Computed values

| crystal | space group | theory | remark | maximum zone-center phonon frequency (no LO-TO splitting) [1/cm] | measured |
|---|---|---|---|---|---|
| HoKSe2 | R-3m | PET-OMat-S (machine-learned potential) | without LO-TO splitting | 172 | - |
| CClN | Pmmn | PET-OMat-S+D3(BJ) (machine-learned potential) | without LO-TO splitting | 2238 | highest zone-centre phonon = 2210 cm⁻¹ (polycrystal, 78 K, Raman) |